Simulation summary

AuInTe<sub>2</sub> [I-42m] by r2SCAN+rVV10 -> formation energy -0.28 eV/atom
MgMn<sub>6</sub>Sn<sub>6</sub> [P6/mmm] by DFT (r2SCAN) -> formation energy -0.05 eV/atom
InGa7O12 [P-1] by DFT (r2SCAN) -> formation energy -2.05 eV/atom
LiMgRbS<sub>2</sub> [I-4m2] by DFT (r2SCAN) -> formation energy -1.58 eV/atom
AgGaS<sub>4</sub>Zn<sub>2</sub> [Pmn2<sub>1</sub>] by DFT (r2SCAN) -> formation energy -0.80 eV/atom
MnFeB3 [Cmcm] by DFT (r2SCAN) -> formation energy -0.19 eV/atom
B<sub>2</sub>Co<sub>9</sub>Si<sub>4</sub> [I-42m] by DFT (r2SCAN) -> formation energy -0.34 eV/atom
CHfZr [C2/m] by DFT (r2SCAN) -> formation energy -0.72 eV/atom
GaSn<sub>3</sub>Ti<sub>5</sub> [P6<sub>3</sub>/mcm] by DFT (r2SCAN) -> formation energy -0.49 eV/atom
ISb [C2/m] by optB86b-vdW -> formation energy -0.19 eV/atom
SnTi<sub>3</sub> [Cmcm] by DFT (r2SCAN) -> formation energy -0.34 eV/atom
MgZn2-type TiZn<sub>2</sub> by revTPSS -> formation energy -0.24 eV/atom
Cl<sub>2</sub>GeI<sub>2</sub> [C2/c] by r2SCAN+rVV10 -> formation energy -0.71 eV/atom
Cr<sub>7</sub>Re<sub>6</sub> [R-3m] by DFT (PBEsol) -> formation energy -0.04 eV/atom
InTe<sub>8</sub>V<sub>4</sub> [C2/m] by r2SCAN+rVV10 -> formation energy -0.49 eV/atom
Sr2FeN2 [C2/m] by DFT (r2SCAN) -> formation energy -0.74 eV/atom
M'-YTaO4 [P2/c] by DFT (r2SCAN) -> formation energy -3.56 eV/atom [observed: formation enthalpy -2067 kJ/mol (M' monoclinic, powder, 298 K, oxide melt solution calorimetry with literature oxide enthalpies)]
CdMnS<sub>2</sub> [P3m1] by DFT (r2SCAN) -> formation energy -0.95 eV/atom
AlBa<sub>2</sub>H<sub>7</sub> [C2/c] by r2SCAN+rVV10 -> formation energy -0.55 eV/atom
cubic K<sub>3</sub>Sb by DFT (r2SCAN) -> formation energy -0.54 eV/atom [observed: K3Sb (phase not stated): formation enthalpy -188.4 kJ/mol, or -0.4882 eV/atom]
Ca3Mo2O7 [Cmc21] by hybrid DFT (HSE06) -> formation energy -2.52 eV/atom
Ca<sub>3</sub>O<sub>4</sub>Sr [Pm-3m] by r2SCANh -> formation energy -3.11 eV/atom
H<sub>4</sub>TiV [R-3m] by DFT (r2SCAN) -> formation energy -0.40 eV/atom
Hf<sub>2</sub>S [P6<sub>3</sub>/mmc] by DFT (r2SCAN) -> formation energy -1.19 eV/atom